{"formula": "hexagonal La2O3", "sg": "P-3m1", "case": "(0001) surface, 12.1 Å film", "xc": "PBEsol", "calculated E_gap [eV]": 4.0, "experimental value": "bulk La2O3 (P-3m1): band gap 6.0 eV (indirect, approximate)"}
{"formula": "CrVCl₆", "case": "two-dimensional crystal", "xc": "WC", "workfunction [eV]": 5.8}
{"formula": "PtS2", "sg": "P-3m1", "case": "sheet, 1 layer", "xc": "HSE06", "calculated E_gap [eV]": 2.7, "experimental value": "PtS2 (P-3m1): optical gap 1.6 eV (nanostructure, 1 layer)"}
{"formula": "CrNiTe2", "case": "(11-20) film, about 8 Å thick, with Se for the outermost Te", "xc": "PBE", "net spin moment [μ_B/atom]": 0.7}
{"formula": "iron monosilicide", "sg": "P6₃/mmc", "case": "(101̄0) surface, thickness t = 7.2 Å", "xc": "PBE", "density of electronic states g(E) within roughly 0.2 eV on either side of the Fermi level [states/eV per atom]": 0.903, "largest atomic spin magnetic moment [μ_B]": 1.090}
{"formula": "TiHfSi₈C₁₀", "sg": "Cm", "xc": "GFN1-xTB (tight binding)", "bulk modulus B0 [GPa]": 180}
{"formula": "ZrHfS₄", "sg": "C2/m", "case": "two-dimensional crystal, layer count 2", "xc": "PBE+rVV10L", "electron affinity (EA) [eV]": 5.3}
{"formula": "AuLa", "sg": "Cmcm", "case": "Y substituting for La (Y_La), sublattice concentration 1/12", "xc": "PBEsol", "ΔE_sub [eV]": -0.1}
{"formula": "C14 Al₂Hf", "xc": "PBEsol", "density of electronic states g(E) within roughly 0.4 eV on either side of the Fermi level [states/eV per atom]": 0.355}
{"formula": "Cd4SSeTe2", "sg": "R3m", "case": "(11-20) surface, 6.6 Å film", "xc": "PBEsol", "calculated E_gap [eV]": 1.5}
{"formula": "GaInSTe", "sg": "Pmn2₁", "case": "(100) surface, thickness t = 8.2 Å", "xc": "rSCAN", "remark": "doubtful: it includes the strain energy of another functional's geometry", "surface energy σ [J m-2]": 0.1}
{"formula": "MgCaF₄", "sg": "Cmmm", "case": "(010) surface, thickness t = 14.3 Å", "xc": "PBEsol", "remark": "doubtful: it includes the strain energy of another functional's geometry", "surface energy σ [J m-2]": 0.5}
{"formula": "GeBi2Sb2Te7", "sg": "P3m1", "case": "neutral Bi vacancy (site 1 of 2), 48-atom cell, from the pure elements", "xc": "r²SCAN+rVV10", "remark": "doubtful: it includes the strain energy of another functional's geometry", "formation energy [eV]": 2.7}
{"formula": "In₂AgCuS₄", "sg": "Ama2", "xc": "PBEsol", "energy relative to the composition-weighted average of AgInS₂ and CuInS₂ in their Ama2 forms [meV per atom]": 10.57}
{"formula": "δ-AuSn", "sg": "P63/mmc", "case": "neutral B interstitial, 32-atom cell, Au-rich", "xc": "MACE-MPA-0 (machine-learned potential)", "formation energy [eV]": 2.4}
{"formula": "Mo₃WS₆Se₂", "sg": "P3m1", "case": "neutral vacant Mo site (Va_Mo) (site 3 of 3), 36 atoms/cell", "xc": "r²SCAN", "calculated HOMO-LUMO gap [eV]": 0.000}
{"formula": "AlB2-type ZrB2", "sg": "P6/mmm", "case": "neutral N interstitial, 24-atom cell, B-rich", "xc": "PBEsol", "formation energy [eV]": 3.4}
{"formula": "CuPt-ordered GaAlAs2", "sg": "R3m", "case": "In substituting for Ga, 1 in 7", "xc": "PBE", "ΔE_sub [eV]": 0.3}
{"formula": "zirconia", "sg": "P4₂/nmc", "xc": "HSE06@PBE", "calculated E_gap [eV]": 6.1, "experimental value": "band gap 5.8 eV (tetragonal)"}
{"formula": "AgScP₂S₆", "sg": "P3̄1c", "case": "Hf substituting for Sc (Hf_Sc), sublattice concentration 1/4", "xc": "r²SCAN+D3(BJ)", "ΔE_sub [eV]": 1.9}
{"formula": "HfSSe", "sg": "P-6m2", "case": "Te substituting for Se, 1 in 8", "xc": "PBE", "remark": "doubtful: the average over energy may be far from the value at the Fermi level itself, and can even change the other way", "density of electronic states g(E) within roughly 0.4 eV on either side of the Fermi level [states/eV per atom]": 0.279}
{"formula": "LaScTa2O8", "sg": "Cm", "xc": "PBEsol", "mean atomic volume [A^3/atom]": 13}
{"formula": "titanium monoselenide", "sg": "Pnma", "case": "(010) surface, thickness t = 3.4 Å", "xc": "PBEsol", "mean NN distance [angstrom]": 2.540, "slab thickness between the outermost nuclei [angstrom]": 2.454, "minimum nearest-neighbour distance [angstrom]": 2.540}
{"formula": "silver bismuth sulfide", "sg": "R3̄m", "case": "(112̄0) surface, thickness t = 8.3 Å", "xc": "HSE06", "calculated E_gap [eV]": 2.5, "experimental value": "bulk AgBiS2 (phase not stated): band gap 0.9 eV (reflectivity)"}